Task: estimate the PET-OMAD-S (machine-learned potential) result for InAl5Sb6 (space group Pm, No. 6) ((001) plane strained biaxially by -1%).
Answer: energy relative to the unstrained cell 2.004 meV/atom and mean in-plane stress, positive in tension -1.094 GPa

Q: What does r2SCAN+D3(BJ) give for C6H6BIO2 (space group P-1) (at 0.5 GPa)?
A: The electron effective mass is 1.74 m_e.

Q: What does r²SCAN give for Ti2HfMoC4 (space group C2/m, No. 12) ((001) plane strained biaxially by +0.75%)?
A: The density of states within about 0.2 eV of the Fermi level is 0.322 states/eV per atom, the energy relative to the unstrained cell is 2.280 meV/atom and the mean in-plane stress, positive in tension is 4.511 GPa.

Q: What does HSE give for Au2Pb5 (space group R-3m, No. 166) (at 1.5 gigapascals)?
A: The volume is 28.4 Å³/atom.

Task: estimate the GGA-PBEsol result for In2Zn5 (space group R-3m).
Answer: volume 18.4 Å³/atom

Task: estimate the r²SCAN result for MnPt3 (space group P4/mmm, No. 123) ((001) plane strained biaxially by +0.8%).
Answer: density of states within about 0.4 eV of the Fermi level 0.851 states/eV per atom, largest spin moment on one atom 3.933 μB and mean in-plane stress, positive in tension 2.247 GPa
In the lab, unstrained MnPt3 (Cu3Au type, Pm-3m) shows an ordered moment of 3.6 μB (for Mn, 77 K, neutron diffraction and magnetization).

Task: estimate the r2SCAN+D3(BJ) result for Te2Se (space group P63mc, No. 186) (-1.5% strain applied along the [0001] axis).
Answer: electron effective mass 0.12 m_e

Q: What does GGA-PBEsol give for In5AlN3As3 (space group P3m1, No. 156)?
A: The formation energy is -0.02 eV/atom.

Q: What does PET-OMat-S (machine-learned potential) give for Cr7Ge (space group Pm-3)?
A: The longitudinal speed of sound in a polycrystal is 6.810 km/s, the transverse speed of sound in a polycrystal is 3.654 km/s and the elastic Debye temperature is 533.0 K.

Task: estimate the PET-OMat-S (machine-learned potential) result for Ni3Sn (space group I4/mmm).
Answer: volume 12.9 Å³/atom
In experiments on Ni3Sn (Fm-3m), the volume is 13.37 Å³/atom (diffraction).

Task: estimate the GGA-PBEsol result for La3Cu3Bi4 (space group I-43d, No. 220) (remark: doubtful: the gap is so narrow that the bands may be inverted).
Answer: hole mass (harmonic mean over directions) 0.430 m_e

Q: What does SOGGA give for Pb2Al2O5 (space group Immm, No. 71)?
A: The formation energy is -1.72 eV/atom.

Q: What does r²SCAN give for CsAgCdTe2 (space group I-4m2)?
A: The volume is 34.4 Å³/atom.

Task: estimate the MACE-MPA-0 (machine-learned potential) result for MnAl2Si (space group P63/mmc).
Answer: volume 13.4 Å³/atom

Q: What does GGA-PBEsol give for Y3ScO6 (space group R-3) (+1.5% biaxial strain in the (10-10) plane)?
A: The volume is 14.1 Å³/atom.

Q: What does HSE give for TiMoS2Te2 (space group P-6m2, No. 187) ((0001) plane strained biaxially by +2.25%)?
A: The magnetic moment is 0.01 μB/atom.

Q: What does r²SCAN give for NaScTe2 (space group R-3m)?
A: The bulk modulus is 35 GPa.

Q: What does r²SCAN give for CaMn2O5 (space group Pmmn) (+1% uniaxial strain along [001]) (remark: doubtful)?
A: The theoretical band gap is 0.68 eV.

Q: What does HSE give for AgFeIr2 (space group Fm-3m, No. 225)?
A: The magnetic moment is 1.39 μB/atom.

Q: What does HSEsol give for BaMn2Pb2 (space group I4/mmm) (on the lattice of BaMn2Sn2)?
A: The density of states within about 0.2 eV of the Fermi level is 0.134 states/eV per atom and the largest spin moment on one atom is 4.294 μB.

Q: What does PET-MAD-S 1.6 (machine-learned potential) give for La2Au6In (space group Fm-3m, No. 225)?
A: The shear modulus (Hill average) is 12.16 GPa, the Young's modulus (Hill average) is 34.95 GPa, the elastic constant C11 is 140.0 GPa, the elastic constant C12 is 69.02 GPa, the elastic constant C44 is 4.75 GPa and the Poisson's ratio (Hill average) is 0.437.

Task: estimate the HSE result for BaSrNiVO6 (space group F-43m, No. 216).
Answer: density of states within about 0.2 eV of the Fermi level 0.093 states/eV per atom, spin polarisation near the Fermi level 100 % and largest spin moment on one atom 1.270 μB

Task: estimate the optB88-vdW result for Hf4Co2Cu (space group R-3m, No. 166) (-2.4% strain applied along the [0001] axis).
Answer: density of states within about 0.2 eV of the Fermi level 1.040 states/eV per atom

Q: What does DFT-LDA give for MgFe2B2 (space group I4/mmm)?
A: The magnetic moment is 0.00 μB/atom.

Task: estimate the r²SCAN result for Ti2MnCoSb2 (space group R3m, No. 160) (remark: doubtful).
Answer: formation energy -0.44 eV/atom

Q: What does GGA-PBEsol give for InCuGeS3 (space group Ama2, No. 40)?
A: The formation energy is -0.34 eV/atom.

Task: estimate the HSE result for Au5Zn4Ge (space group P4/mmm, No. 123).
Answer: formation energy -0.15 eV/atom

Q: What does HSE give for BaPbUCoO6 (space group P4/nmm) (remark: doubtful)?
A: The theoretical band gap is 0.69 eV.

Q: What does rVV10 give for C6H4Br2O2Se (space group Pc) (at 2 GPa)?
A: The volume is 12.3 Å³/atom.
Experimentally, C6H4Br2O2Se (Pc) at ambient pressure has a volume of 13.96 Å³/atom (120 K, diffraction).

Task: estimate the SevenNet-l3i5 (machine-learned potential) result for Ga2ZrO5 (space group Cmcm).
Answer: volume 12.6 Å³/atom

Q: What does GGA-PBEsol give for BaAu2AlSn (space group P4/nmm, No. 129) (at 2 gigapascals)?
A: The density of states within about 0.2 eV of the Fermi level is 0.557 states/eV per atom.

Q: What does PET-OMat-S (machine-learned potential) give for Ca6W2N6O (space group R-3, No. 148)?
A: The volume is 16.9 Å³/atom.